DFT results

Nb2O5 (space group Pmmn) / MACE-MPA-0+D3(BJ) (machine-learned potential) / volume 14 Å³ per atom [measured: Nb2O5 (C2/c): volume 11.91 Å³/atom (diffraction)]
2H-GaSb / SevenNet-0 (machine-learned potential) / volume 30 Å³ per atom
SSeZn2 (space group R3m) / PBEsol / volume 21 Å³ per atom
C3CdMg2N6 (space group C2/m) / PET-OMat-S (machine-learned potential) / volume 12 Å³ per atom
Cd4S5TeZn2 (space group C2) / LDA / volume 24 Å³ per atom
BaO3Zr (space group I4/mcm) / r²SCAN / volume 15 Å³ per atom [measured: BaO3Zr (Pm-3m): volume 14.73 Å³/atom (diffraction)]
As4Ga3In (space group P-4m2) / PET-MAD-S 1.6 (machine-learned potential) / volume 24 Å³ per atom
clinopyroxene MgGeO3 (space group C2/c) / PBEsol / volume 11 Å³ per atom [measured: volume 10.88 Å³/atom (293 K, diffraction)]
CoLa2MnSi2 (space group P-4m2) / PBEsol / volume 19 Å³ per atom
AsGa2N (space group C2/m) / PBEsol / volume 17 Å³ per atom
HfN4Ti3 (space group Pm-3m) / SevenNet-l3i5 (machine-learned potential) / volume 10 Å³ per atom
Li3PSe2S2 (space group Fmm2) / r²SCAN / volume 21 Å³ per atom
corundum-type O3Rh2 / PET-MAD-S 1.6+D3(BJ) (machine-learned potential) / volume 11 Å³ per atom
CSi5 (space group I-4m2) / PET-MAD-S 1.6 (machine-learned potential) / volume 16 Å³ per atom
LiF (space group Fm-3m) / SevenNet-l3i5 (machine-learned potential) / volume 9 Å³ per atom [measured: volume 8.17 Å³/atom (diffraction)]
tetragonal BaO3Ti (space group P4mm) / PBEsol+U / volume 13 Å³ per atom [measured: volume 12.85 Å³/atom (diffraction)]
Si2TiZr (space group Pmn21) / PET-OMAD-S (machine-learned potential) / volume 16 Å³ per atom
Al2Co (space group P-3m1) / PBEsol / volume 13 Å³ per atom
Ag (space group Fm-3m) / PBE / volume 18 Å³ per atom [measured: volume 17.05 Å³/atom (293 K, diffraction)]
Bi2InS6Sb (space group Cm) / PBE+D3(BJ) / volume 24 Å³ per atom
Ge3PbSi2 (space group Imm2) / PBEsol / volume 24 Å³ per atom
NbSi (space group Fm-3m) / PBE / volume 17 Å³ per atom
Au4CoCuSn2 (space group I4mm) / PBEsol / volume 17 Å³ per atom
Si4Ge3C (space group P-43m) / GFN1-xTB (tight binding) / volume 19 Å³ per atom
AgBiS2 (space group R-3m) / LDA / volume 21 Å³ per atom [measured: AgBiS2 (P-3m1): volume 22.79 Å³/atom (diffraction)]
GaInN8Sc6 (space group Fmm2) / PBE / volume 14 Å³ per atom
Cd4O3S (space group Pm-3m) / LDA / volume 14 Å³ per atom
CaO3Ta (space group R-3m) / PBEsol / volume 13 Å³ per atom
Ga2PSb (space group P3m1) / r²SCAN / volume 24 Å³ per atom
AgAsO3 (space group R-3c) / MACE-MPA-0 (machine-learned potential) / volume 16 Å³ per atom [measured: AgAsO3 (Pca21): volume 13.57 Å³/atom (diffraction)]
RuNi (space group R-3m) / CHGNet 0.3.0 (machine-learned potential) / volume 13 Å³ per atom
Ba2Co3O6Sr (space group C2) / PET-OMat-S (machine-learned potential) / volume 17 Å³ per atom